First-principles data

(1 0 1)-oriented TlNaO2 surface [I4_1/amd, No. 141], 12.8 Å slab / GGA-PBEsol / theoretical minimum direct band gap: 1.095 eV
KYO2 [P63/mmc] / GGA-PBEsol / theoretical minimum direct band gap: 4.259 eV
(11-20)-oriented ZrLa2CaO6 surface [R-3, No. 148], 11.9 Å slab / HSE / theoretical minimum direct band gap: 4.854 eV
Ag2SiSe3 [Cmc21], (100) surface, 12.0 Å film / revTPSS / theoretical minimum direct band gap: 1.407 eV
PtSnO4 [Cmmm, No. 65] / HSE / theoretical minimum direct band gap: 1.444 eV
TlGaO2 [Ima2], (010) surface, 12.0 Å film / LDA / theoretical minimum direct band gap: 2.187 eV
germanium(II) selenide [R-3m, No. 166], 2D form, layer count 4 / rVV10 / theoretical minimum direct band gap: 0.408 eV [measured: GeSe (Pnma): smallest direct gap = 1.52 eV (nanostructure, 4 layers, diffuse reflectance)]
(1 0 0)-oriented TaTiScO6 surface [P4_2nm, No. 102], 4.7 Å slab / LDA+U / theoretical minimum direct band gap: 3.483 eV
(11-20)-oriented Cu2NaKTe2 surface [P-3m1, No. 164], 11.0 Å slab / GGA-PBEsol / theoretical minimum direct band gap: 1.235 eV
(11-20)-oriented In4CdAs4Se surface [R3m, No. 160], 4.3 Å slab / HSE / theoretical minimum direct band gap: 2.182 eV
Ge2PtS2Te2 [C2/m] / HSE06+D3 / theoretical minimum direct band gap: 1.141 eV
In2GaP2As [Cm], (010) surface, 6.1 Å film / SCAN+rVV10 / theoretical minimum direct band gap: 1.178 eV
InGa4Sb5 [I-4], (100) surface, 14.7 Å film / HISS+SOC / theoretical minimum direct band gap: 1.294 eV
Cd2MgS3 [P-3m1, No. 164] / r²SCAN / theoretical minimum direct band gap: 1.986 eV
(0 0 1)-oriented RbSb surface [P2_12_12_1, No. 19], 12.7 Å slab / HSE / theoretical minimum direct band gap: 1.325 eV [measured: bulk RbSb (P212121): band gap = 0.88 eV]
Cd2OTe [I-42d], (110) surface, 8.2 Å film / HSE / theoretical minimum direct band gap: 1.400 eV
SnZrHf2S8 [C2/m, No. 12], 2D form, layer count 1 / HSE12 / theoretical minimum direct band gap: 2.472 eV / harmonic mean of the directional hole effective masses: 0.394 m_0
K2HSBr [P2_1/m, No. 11] / HSE / theoretical minimum direct band gap: 4.549 eV
ZnNaKSe2, (001) thin film, approximately 8 Å thick, indexed in the unit cell of the ordered structure / LDA / theoretical minimum direct band gap: 1.781 eV
(10-10)-oriented BiInCs2I6 surface [R-3, No. 148], 7.7 Å slab / BEEF-vdW / theoretical minimum direct band gap: 1.682 eV
(0 1 0)-oriented SnPb4S5 surface [C2/m, No. 12], 4.1 Å slab / N12-SX / theoretical minimum direct band gap: 2.437 eV
CaBiO2I [Cmcm] / HSE / theoretical minimum direct band gap: 4.133 eV
ordered MoSe1.5Te0.5 [Pm, No. 6], 2D form, layer count 1 / HSE06+D3(BJ) / theoretical minimum direct band gap: 0.499 eV [measured: MoSe1.5Te0.5 (alloy, P63/mmc): optical gap = 1.42 eV (1 layer, photoluminescence peak)]
(1 1 0)-oriented SrHOI surface [Pnma, No. 62], 9.2 Å slab / HISS / theoretical minimum direct band gap: 4.848 eV
HgCdMg2Se4 [P3m1, No. 156] / GGA-PBEsol / theoretical minimum direct band gap: 0.488 eV
CaZnP [C2/m], (001) surface, 12.5 Å film / HSE / theoretical minimum direct band gap: 1.476 eV
(1 0 0)-oriented Al2GaPAs2 surface [Immm, No. 71], 3.6 Å slab / HSE / theoretical minimum direct band gap: 1.098 eV
Zn2YbAs2 [P-3m1, No. 164] / rMS-RPBEl (remark: 4f levels left out) / theoretical minimum direct band gap: 0.441 eV
(1 1 0)-oriented ZnCa2O3 surface [Cmc2_1, No. 36], 11.2 Å slab / HSE12s (remark: doubtful: the cells may differ in a second way, such as a distortion that only some of them made, so their differences needn't come from the stated change) / theoretical minimum direct band gap: 3.238 eV
ordered GaSe0.5S0.5 [R3m, No. 160], 2D form, layer count 2 / PBEsol+D3(BJ)+SOC / theoretical minimum direct band gap: 1.751 eV
LaCuS2 [P3m1] / PBEsol+D3(BJ) / theoretical minimum direct band gap: 1.740 eV
(0 0 1)-oriented aluminum orthovanadate surface [C2/m, No. 12], 18.1 Å slab / r²SCAN / theoretical minimum direct band gap: 2.476 eV